First-principles data

crystal; symmetry; system; theory; calculated band gap [eV]; experiment
NaAlTe2; I4/mcm; ε_[100] = +4.5%, uniaxial; GGA-PBE; 1.30; -
ScNO4; I41/amd; -; HSE06 hybrid DFT; 5.44; -
In2Ga2AlAs5; R3m; R3m order with 21% unlike pairs; r2SCAN meta-GGA; 0.28; -
ordered InP0.5Sb0.5; P3m1; P3m1-ordered, unlike-pair fraction 12%; r2SCAN meta-GGA; 0.00; -
HfZr2MoO8; Pmm2; -; GGA-PBE; 0.48; -
ScGaO3; R3c; -; r2SCANh; 5.54; -
GeHf5N8; I-4; -2.25% biaxial strain parallel to (001); HSE06@PBE; 2.85; -
NbRu; P4/mmm; ε_[110] = +1%, uniaxial; GGA-PBEsol; 0.00; -
monoclinic HfO2; P21/c; -; GW (G₀W₀@PBE); 5.62; band gap = 5.9 eV
wurtzite MgTe; -; -3% biaxial strain parallel to (10-10); r2SCAN+SOC; 2.82; unstrained MgTe (β, wurtzite, P63mc): band gap = 3.49 eV (direct)
4H-SiC; P63mc; relaxed from P63mc; GGA-PBE; 2.23; band gap = 3.2 eV (4H, indirect)
HfMoCN; P3m1; +3% biaxial strain in the (0001) plane, other dimensions held; TPSS; 0.00; -
ordered In0.5Ga0.5P; P3m1; shear strain of +3.6% between the [1-100] and [11-20] directions; PBE0@PBE; 2.01; "unstrained In0.5Ga0.5P (phase not stated): band gap = 1.86 eV (lattice-matched to GaAs; varies with ordering)"
B2 CoGa; Pm-3m; -4.5% biaxial strain parallel to (001); LAK; 0.00; -
CaCdAsI; Pmm2; uniaxial [001] strain of +3%, laterally clamped; GGA-PBE; 1.07; -
Sc2GaAl3N6; P-1; -; HSE06 hybrid DFT; 2.60; -
c-BP; -; -; GW (G₀W₀@PBE); 1.95; band gap = 2.1 eV
Ge4P2BrCl; -; atomically thin sheet; DFT-LDA; 1.14; -
PtAgCuAl; Pmmm; ε_[010] = -0.8%, uniaxial; LAK; 0.00; -
Hf2SeTe3; P3m1; -; DFT-LDA; 0.00; -
ordered Mo0.75W0.25S2; Imm2; -; DFT-LDA; 0.68; -
layered hexagonal ScN; -; -; B3LYP; 1.93; ScN (Fm-3m): band gap = 0.9 eV
TaW; Cmmm; +1% uniaxial strain along [010]; GGA-PBEsol; 0.00; -
InBSb2; Cm; -; AM05; 0.00; -